First-principles data

Formula	Space group	Case	experimental value	Functional	Remark	Result
anatase TiO2	I41/amd	+2% biaxial strain in the (001) plane	unstrained TiO2 (anatase, I41/amd): smallest direct gap 3.5 eV	GW (G₀W₀@PBE)	-	calculated smallest direct gap 3.821 eV
orthorhombic perovskite calcium hafnium oxide	-	biaxial ε∥ = +1.5%, (100) plane	-	DFT-LDA	-	volume 12.4 Å³ per atom
RbCdScN2	P-4m2	-	-	DFT (PBE)	-	elastic constant C13 10.31 GPa; elastic constant C33 70.44 GPa; elastic constant C44 2.83 GPa; Poisson's ratio (Hill average) 0.330
tetragonal Ba2ZnGe2O7	P-42_1m	-	-	AM05	-	hole mass (harmonic mean over directions) 3.284 m_e
MgZnO2	P-4m2	at 15 GPa	MgZnO2 (alloy, P63mc): band gap 4.5 eV (film)	DFT-LDA	-	calculated band gap 2.14 eV
orthorhombic Cd3PAs	Pmm2	-	-	DFT (PBE)	-	density of states within about 0.2 eV of the Fermi level 0.105 states/eV per atom
monoclinic Ag2CuSn	Pm	under uniaxial strain of +1.2% in the [010] direction	-	DFT (PBE)	-	lattice constant a 5.142 Å; lattice constant b 4.726 Å; lattice constant c 5.908 Å; density 9.207 g/cm³; mean distance to the nearest neighbour 2.848 Å; shortest distance from Ag to its first shell of neighbours 2.820 Å
tetragonal NiSi3P4	I-42m	biaxial ε∥ = +1.5%, (110) plane	-	DFT (PBEsol)	-	strain normal to the (110) plane -0.913 %
w-aluminium nitride	-	constrained to the GaN lattice	unstrained AlN (P63mc): band gap 6.1 eV (direct)	HSEsol	-	calculated smallest direct gap 4.805 eV
trigonal ScLuO3	P3m1	-	-	DFT (PBE)	-	lowest optical phonon at the zone centre (negative if imaginary) 141.5 cm⁻¹; mean electronic relative permittivity 4.697; long-wavelength refractive index (mean over directions) 2.167; birefringence (extraordinary less ordinary index) -0.072
rhombohedral Sn4S7Se	R3m	-	-	MACE-MPA-0 (machine-learned potential)	-	bulk modulus 39 GPa
MoWS4	-	two-dimensional crystal	-	GFN1-xTB (tight binding)	-	hole mass (harmonic mean over directions) 1.171 m_e
monoclinic PbSi5C3Ge3	Cm	-	-	SevenNet-0 (machine-learned potential)	-	volume 16.2 Å³ per atom
tetragonal InAlP2	P-4m2	-	-	MACE-MPA-0 (machine-learned potential)	-	volume 23.5 Å³ per atom
Fe2Au3Ni3	P-4m2	-	-	DFT (PBE)	-	density 13.03 g/cm³; mean distance to the nearest neighbour 2.643 Å; lattice constant a 3.795 Å; lattice constant c 7.777 Å; mean distance from the Au site to its 12 nearest neighbours 2.725 Å
orthorhombic GeSiO4	Cmmm	biaxial ε∥ = -0.8%, (001) plane	-	DFT (PBE)	-	energy relative to the unstrained cell 1.631 meV/atom; mean in-plane stress, positive in tension -3.286 GPa
monoclinic Be5CdO6	Cm	-	-	DFT-LDA	doubtful	hole mass (harmonic mean over directions) 1.833 m_e
trigonal MgCdZn2S4	P3m1	biaxial ε∥ = +0.5%, (0001) plane	-	DFT (PBEsol)	-	calculated band gap 1.78 eV
antifluorite disodium selenide	-	-	-	SevenNet-l3i5 (machine-learned potential)	-	lowest optical phonon at the zone centre (negative if imaginary) 146.5 cm⁻¹
orthorhombic SnSi3C4	Amm2	under uniaxial strain of +0.8% in the [100] direction	-	DFT-LDA	-	hole mass (harmonic mean over directions) 0.464 m_e
Ga2NAs	P3m1	+1% biaxial strain in the (10-10) plane	-	SCAN	-	density of states within about 0.2 eV of the Fermi level 0.138 states/eV per atom
WC-type tantalum mononitride	-	biaxial ε∥ = +1%, (0001) plane	-	r2SCAN meta-GGA	-	density of states within about 0.2 eV of the Fermi level 0.029 states/eV per atom; energy relative to the unstrained cell 5.510 meV/atom; mean in-plane stress, positive in tension 8.061 GPa
orthorhombic Al2PAs	Pmn2_1	biaxial ε∥ = +1.6%, (001) plane	-	GW (G₀W₀@PBE)	-	calculated band gap 2.35 eV
CuBe4P3	P-6m2	at 1 GPa	-	r2SCAN meta-GGA	-	lattice constant a 3.901 Å; lattice constant c 7.703 Å; density 3.149 g/cm³; mean distance to the nearest neighbour 2.272 Å